First-principles data

formula	symmetry	case	method	computed band gap [eV]	expt.
wurtzite HgTe	P63mc	under biaxial strain of +1.5% in the (11-20) plane	DFT-PBEsol	0.0	unstrained HgTe (F-43m): band gap 0.0 eV (300 K)
ordered InP0.5Sb0.5	R3m	-	DFT-PBEsol	0.0	-
cubic TiH2	-	-	DFT-HSE06	0.0	band gap 0 eV (metallic, no gap)
InGaSSe	P-6m2	uniaxial strain ∥ [1-100]: -3%	PBE+D3(BJ)	0.8	-
HfSnO4	P-4m2	-	HSE06@PBE	3.4	-
W2MoO9	P4/mmm	-	DFT-r2SCAN	0.2	-
MnP-type PdGe	-	uniaxial strain ∥ [100]: +1%	PW91	0.0	-
tetragonal GeS2	I-42d	under biaxial strain of -0.5% in the (110) plane	DFT-PBEsol	2.3	unstrained GeS2 (amorphous, glass): optical gap 3.2 eV (approximate)